Calculated properties

Within MACE-MPA-0 (machine-learned potential), LiMnNi2 (Fm-3m) (cell parameters taken from MnPd2Li) is found to have a bulk modulus B of 37 GPa.
Pt3Pd2Cu (P-3m1) was studied in EAM (force field), where its bulk modulus B equals 241 GPa.
Within MACE-MPA-0 (machine-learned potential), S7Si2Y2 (C2/m) is found to have a bulk modulus B of 54 GPa.
B2Co2Mg (I4/mmm) was studied in HSE12s, where its bulk modulus B equals 161 GPa.
Within PBEsol, La2W (I4/mmm) is found to have a bulk modulus B of 33 GPa.
Within r2SCAN, Y4Ir7Ge6 (Im-3m) is found to have a bulk modulus B of 171 GPa.
Ti4NbCN4 (R3m) was studied in MACE-MPA-0 (machine-learned potential), where its bulk modulus B equals 277 GPa.
AuW3 (Pm-3n) was studied in r2SCAN, where its bulk modulus B equals 291 GPa.
Within PET-OMAD-S (machine-learned potential), Pd2Sc3Sn4 (P-6) is found to have a bulk modulus B of 91 GPa.
As2MgO6 (P-31m) was studied in HSE06, where its bulk modulus B equals 155 GPa.
Within rev-vdW-DF2, ordered CrSeCl0.5I0.5 (Pmm2) is found to have a bulk modulus B of 30 GPa.
Within PBEsol, RbSbSr (P63/mmc) is found to have a bulk modulus B of 26 GPa.
Within PBEsol, Cu2Gd2In (P4/mbm) is found to have a bulk modulus B of 76 GPa.
Ga3Ti (Pm-3m) was studied in PBEsol, where its bulk modulus B equals 105 GPa.
cubic rhenium(VI) oxide (Pm-3m) was studied in PET-MAD-S 1.6 (machine-learned potential), where its bulk modulus B equals 255 GPa. In experiments on ReO3 (Pm-3m), the bulk modulus is 211 GPa (from measured elastic constants).
Within SOGGA, InB6As7 (R3) is found to have a bulk modulus B of 123 GPa.